Computed values

When CuNiV2 in P2/m, no. 10 is calculated with r²SCAN, the average volume per atom is 12 Å3/atom.
When the (100) surface of FeH in Fm-3m is calculated with r²SCAN, the WF is 4.1 eV.
When CrFeTe5 in P2_1/c, no. 14 is calculated with r2SCAN+rVV10 (remark: the magnetic order is undecided), the magnetic moment is 0.4 μB per atom.
When BiY2Se in P6_3/mmc, no. 194 (compare: mixture) is calculated with RPBE, the volume V from the Hammer–Hansen–Nørskov functional (RPBE) is 28.74 Å3/atom and the RPBE enthalpy of formation ΔHf at 0 K is -1.261 eV atom⁻¹.
We ran r²SCAN on ThMnSi2 in Cmcm and found that its magnetic moment is 0.0 μB per atom.
When Ag3B7O13Cl in F-43c, no. 219 is calculated with HSE06, the formation energy from the elements is -1.9 eV atom⁻¹.
When the (100) facet of RhAgCs2Cl6 in Fm-3m, no. 225 is calculated with r²SCAN, the surface energy σ is 0.3 J/m².
When KAl2Sb2O6F in R32 is calculated with r²SCAN, the magnetic moment is 0.0 μB per atom.
We ran r²SCAN on TaHfGa2N5 in Pc, no. 7 and found that its magnetic moment is 0.0 μB per atom.
We ran r2SCAN+rVV10 on Sn2ZrO4 in I4/mmm, no. 139 and found that its magnetic moment is 0.0 μB per atom.
When Zn2Cu3O5 in C2, no. 5 is calculated with r²SCAN, the formation energy from the elements is -1.1 eV atom⁻¹.
When NiV2SbPo in P-6m2, no. 187 is calculated with r²SCAN, the magnetic moment is 0.0 μB per atom.
When Ir2PtBiO6 in Cmmm, no. 65 is calculated with r²SCAN, the magnetic moment is 0.0 μB per atom.
When MoZr2CuN4 in P1, no. 1 is calculated with r²SCAN, the average volume per atom is 12 Å3/atom.
We ran r2SCAN+rVV10 on Be2ZnS3 in P6_1, no. 169 and found that its average volume per atom is 16 Å3/atom.
When V4Ni2C in Fd-3m is calculated with r²SCAN, the average volume per atom is 11 Å3/atom.
We ran r²SCAN on the (010) facet of Ni2Fe4Y9 in P-1, no. 2 and found that its WF is 3.3 eV.
When Sc5Ge2 in R-3m, no. 166 is calculated with r²SCAN, the max. atomic moment is 0.74 μB, the magnetisation μ0M is 0.37 T, the abs(P(EF)) is 32 % and the energy gain of the FM state over the most stable alternative spin configuration is 14 meV per magnetic atom.
When SrBi3 in Pm-3m is calculated with r²SCAN, the formation energy from the elements is -0.5 eV atom⁻¹.
We ran r²SCAN on skutterudite CoAs3 and found that its magnetic moment is 0.0 μB per atom.
We ran LDA on FeB2 in Pmmn, no. 59 (compare: mixture) and found that its volume V calculated within the local density approximation (LDA) is 7.31 Å3/atom, its energy of formation ΔEf (DFT-LDA) is -0.330 eV atom⁻¹ and its LDA max. site moment is 0.00 μB. Measurements on FeB2 (P6/mmm) find a volume of 8.12 Å³/atom (diffraction).
We ran r²SCAN on FeWTa4 in P4/mmm, no. 123 and found that its formation energy from the elements is -0.1 eV atom⁻¹.
We ran r²SCAN on Cs3SI in Pnma, no. 62 and found that its formation energy from the elements is -1.4 eV atom⁻¹.
We ran r2SCANh on thio-LISICON Li4GeS4 and found that its computed energy gap is 3.6 eV. Experiment gives it a band gap of 4.13 eV (orthorhombic).